Calculated properties

PbMgSeTe (P3m1)
functional: r²SCAN
lattice parameter a: 4.665 Å
unit-cell edge length c: 7.795 Å
density ρ: 4.952 g/cm³
mean distance to the closest neighbouring atom: 2.723 Å

D019 Fe$_3$Ge (P6$_3$/mmc)
functional: PBEsol
lattice parameter a: 5.077 Å
unit-cell edge length c: 4.160 Å
density ρ: 8.589 g/cm³
mean distance to the closest neighbouring atom: 2.493 Å
expt.: a = 5.169, c = 4.222 Å (diffraction)

NiAs-type NiTe (P63/mmc), -2% uniaxial strain along [0001]
functional: PBEsol
lattice parameter a: 3.996 Å
unit-cell edge length c: 5.077 Å
density ρ: 8.814 g/cm³
mean distance to the closest neighbouring atom: 2.586 Å
shortest Te–neighbor distance in the first coordination shell: 2.633 Å
maximum first-shell bond length around tellurium: 2.633 Å
expt.: unstrained NiTe (NiAs type (B8), P63/mmc): a = 3.96, c = 5.37 Å; unstrained NiTe (NiAs type, P63/mmc): density 8.5 g/cm³ (X-ray density, X-ray powder diffraction)

AlB$_3$N$_4$ (Imm2)
functional: PBE+D3(BJ)
lattice parameter a: 2.638 Å
unit-cell edge length c: 4.705 Å
density ρ: 2.330 g/cm³
mean distance to the closest neighbouring atom: 1.499 Å
shortest N–neighbor distance in the first coordination shell: 1.366 Å
maximum first-shell bond length around nitrogen: 1.569 Å

Ga3AlO6 (Cm), -1% uniaxial strain along [010]
functional: PBEsol
lattice parameter a: 12.21 Å
cell length b: 2.976 Å
unit-cell edge length c: 5.774 Å
density ρ: 5.416 g/cm³
mean distance to the closest neighbouring atom: 1.856 Å
shortest Ga–neighbor distance in the first coordination shell: 1.833 Å

Rb$_2$FeV$_2$O$_7$ (P$\bar{4}$2$_1$m)
functional: PBE+U
lattice parameter a: 8.830 Å
unit-cell edge length c: 5.913 Å

CdZnSe2 (R3m), -1% biaxial strain in the (0001) plane
functional: LDA
lattice parameter a: 4.048 Å
unit-cell edge length c: 20.40 Å
density ρ: 5.776 g/cm³
mean distance to the closest neighbouring atom: 2.457 Å
shortest Cd–neighbor distance in the first coordination shell: 2.566 Å
maximum first-shell bond length around cadmium: 2.593 Å

matlockite PbFCl, -1.5% uniaxial strain along [001]
functional: PBEsol
lattice parameter a: 4.090 Å
unit-cell edge length c: 7.085 Å
density ρ: 7.332 g/cm³
mean distance to the closest neighbouring atom: 2.703 Å
shortest Pb–neighbor distance in the first coordination shell: 2.521 Å
maximum first-shell bond length around lead: 2.521 Å
expt.: unstrained PbFCl (matlockite, P4/nmm): density 7.05 g/cm³; unstrained PbFCl (matlockite, P4/nmm): a = 4.106, c = 7.23 Å (299 K, X-ray diffraction)

Cr$_2$SbFeO$_6$ (R3)
functional: PBE+U
lattice parameter a: 5.292 Å
unit-cell edge length c: 14.12 Å

LaAlTa$_2$O$_8$ (C2)
functional: PBE
lattice parameter a: 6.670 Å
cell length b: 11.81 Å
unit-cell edge length c: 4.978 Å
density ρ: 6.719 g/cm³
mean distance to the closest neighbouring atom: 1.935 Å
lattice angle β of the conventional cell: 124.3 deg

Ti$_2$WGe$_6$ (C222), -3% biaxial strain in the (001) plane
functional: r²SCAN
lattice parameter a: 4.744 Å
cell length b: 8.224 Å
unit-cell edge length c: 6.769 Å
density ρ: 8.996 g/cm³
mean distance to the closest neighbouring atom: 2.631 Å
shortest W–neighbor distance in the first coordination shell: 2.653 Å

WSeTe, sheet
functional: PBEsol
lattice parameter a: 3.387 Å
cell length b: 5.847 Å
mean distance to the closest neighbouring atom: 2.586 Å
z$_{max}$ − z$_{min}$ of the atomic positions: 3.668 Å

Tl3AsSe2S (Cm), -1.6% uniaxial strain along [001]
functional: PBE
lattice parameter a: 7.846 Å
cell length b: 10.07 Å
unit-cell edge length c: 6.269 Å
density ρ: 6.732 g/cm³
mean distance to the closest neighbouring atom: 2.646 Å
shortest Tl–neighbor distance in the first coordination shell: 3.035 Å

Mo3ReS8 (Imm2, No. 44), -0.75% [100] uniaxial strain
functional: PBE+D3(BJ)
lattice parameter a: 3.110 Å
cell length b: 24.14 Å
unit-cell edge length c: 5.461 Å
density ρ: 5.918 g/cm³
mean distance to the closest neighbouring atom: 2.390 Å
shortest Mo–neighbor distance in the first coordination shell: 2.393 Å

In$_4$Te$_2$SeS (P3m1), +0.75% biaxial strain in the (0001) plane
functional: PBE+D3(BJ)
lattice parameter a: 4.163 Å
unit-cell edge length c: 16.73 Å
density ρ: 5.459 g/cm³
mean distance to the closest neighbouring atom: 2.723 Å
shortest Se–neighbor distance in the first coordination shell: 2.685 Å
maximum first-shell bond length around selenium: 2.685 Å

Fe2PtPd3Ni2 (Pmm2), +0.8% biaxial strain in the (001) plane
functional: PBEsol
lattice parameter a: 3.747 Å
cell length b: 3.782 Å
unit-cell edge length c: 7.375 Å
density ρ: 11.81 g/cm³
mean distance to the closest neighbouring atom: 2.583 Å
shortest Pd–neighbor distance in the first coordination shell: 2.533 Å